DFT results

Crystal; Space group; System; Theory; Remark; Result; observed
PbGe2SnTe5; P3m1; P3m1 order with 10% unlike pairs; PET-MAD-S 1.6 (machine-learned potential); doubtful: it includes the strain energy of another functional's geometry; E_form -0.16 eV atom⁻¹; -
Ni3Y; Pm-3m; -; PBEsol; -; cell volume per atom 13.6 Å³/atom; Ni3Y (R-3m): volume 14.57 Å³/atom (diffraction)